First-principles data

| Compound | Symmetry | Case | experiment | Theory | Result |
|---|---|---|---|---|---|
| Ca2PtAu | P4/mmm | - | - | DFT-r2SCAN | crystal density 8.84 g cm⁻³; atomization energy per atom 4.21 eV atom⁻¹; total DOS at the Fermi energy 0.448 per eV per atom |
| NaSrP | #189 | - | - | r2SCANh | E_form -1.00 eV atom⁻¹ |
| BaNi(CO3)2 | #148 | - | - | DFT-r2SCAN | crystal density 4.29 g cm⁻³; atomization energy per atom 5.79 eV atom⁻¹ |
| KBaPb6 | P-6m2 | - | - | r2SCAN+rVV10 | crystal density 8.86 g cm⁻³; decomposition energy ΔE_d (compound minus competing phases) 13 meV atom⁻¹; atomization energy per atom 3.06 eV atom⁻¹; total DOS at the Fermi energy 0.63 per eV per atom |
| MgRuAs | #129 | - | - | DFT-r2SCAN | E_form -0.46 eV atom⁻¹ |
| CoPtO3 | #70 | - | - | r2SCAN+U | E_form -0.82 eV atom⁻¹ |
| GdGa2 | #191 | - | formation enthalpy = -218.4 kJ/mol, or -0.7545 eV/atom (high-temperature direct synthesis calorimetry) | DFT-PBE | E_form -0.65 eV atom⁻¹ |
| TiFeH6 | #216 | - | - | DFT-r2SCAN | E_form -0.14 eV atom⁻¹ |
| BiZnS2Cl | #62 | - | - | DFT-r2SCAN | volume 21.7 Å³/atom |
| Pa2Rh2In | P4/mbm | - | - | DFT-r2SCAN | E_form -0.79 eV atom⁻¹ |
| Na2AuBi | P41212 | - | - | r2SCAN+rVV10 | theoretical energy band gap 0.00 eV |
| SrTc2O8 | P-3m1 | no spin | - | DFT-PBE | theoretical energy band gap 3.56 eV |
| Tl2RuBr6 | #12 | - | - | DFT-r2SCAN | crystal density 5.97 g cm⁻³; decomposition energy ΔE_d (compound minus competing phases) -42 meV atom⁻¹; atomization energy per atom 2.75 eV atom⁻¹ |
| La2NiAu | Amm2 | - | - | DFT-r2SCAN | crystal density 8.67 g cm⁻³; decomposition energy ΔE_d (compound minus competing phases) 40 meV atom⁻¹; atomization energy per atom 4.53 eV atom⁻¹; total DOS at the Fermi energy 0.96 per eV per atom |
| Li2AgSb | #216 | - | - | an optimally tuned hybrid with spin-orbit coupling | theoretical energy band gap 0.63 eV |
| SnPO4 | #5 | - | - | r2SCAN+rVV10 | volume 13.7 Å³/atom |